Relaxed structures from a DFT study of Bi on Sb's site in Sb2S3 (Pnma)

They can include metastable forms and reference structures, such as a clean host or a free molecule. Learned potentials proposed many of the starting structures, and made any amorphous part.

A periodic cell (BiS36Sb23, charge -2), relaxed in DD-RSH-CAM:
60
Lattice="0 0 -11.2231 0 -11.4668 0 -11.522 0 0" pbc="T T T"
Sb -11.443 -10.256 -11.22
Sb -7.672 -10.269 -11.196
Sb -5.763 -6.957 -10.486
Sb -9.624 -6.758 -10.473
Sb -1.901 -6.946 -10.432
S -9.623 -1.429 -10.29
S -5.761 -1.515 -10.195
S -1.97 -1.535 -10.225
S -9.598 -9.161 -9.501
S -5.764 -9.213 -9.528
S -1.897 -9.194 -9.446
Sb -11.467 -2.643 -9.068
Sb -7.717 -2.581 -8.95
Sb -3.885 -2.586 -8.792
S -11.501 -6.3 -8.718
S -7.652 -6.276 -8.716
S -3.853 -6.338 -8.713
S -11.48 -0.554 -7.506
S -7.766 -0.531 -7.519
S -3.848 -0.491 -7.499
Bi -11.464 -8.477 -7.241
Sb -7.634 -8.26 -7.18
Sb -3.837 -8.308 -7.159
S -5.843 -3.371 -6.81
S -1.881 -3.396 -6.765
S -9.581 -3.465 -6.608
S -1.948 -7.276 -5.929
S -9.497 -7.237 -5.912
S -5.729 -7.204 -5.905
Sb -5.783 -1.164 -5.75
Sb -1.894 -1.171 -5.755
Sb -9.63 -1.183 -5.733
Sb -3.834 -4.565 -4.874
Sb -7.725 -4.464 -4.793
Sb -0.071 -4.492 -4.791
S -3.872 -10.055 -4.54
S -7.69 -10.046 -4.51
S -0.009 -10.035 -4.539
S -3.876 -2.196 -4.2
S -7.637 -2.195 -3.951
S -0.055 -2.195 -3.998
Sb -5.777 -8.953 -3.279
Sb -1.954 -8.95 -3.312
Sb -9.602 -8.929 -3.283
S -2.038 -5.026 -3.159
S -9.638 -5.154 -3.142
S -5.622 -5.052 -3.125
S -5.743 -10.962 -1.754
S -9.605 -10.915 -1.753
S -1.909 -10.943 -1.773
Sb -9.547 -3.258 -1.355
Sb -5.381 -3.056 -1.443
Sb -2.34 -2.929 -1.322
S -7.66 -8.06 -1.024
S -3.811 -8.085 -0.986
S -11.517 -8.014 -1.002
S -7.699 -4.391 -0.268
Sb -3.832 -10.369 -0.084
S -3.847 -4.493 -0.119
S -11.281 -4.4 -0.082
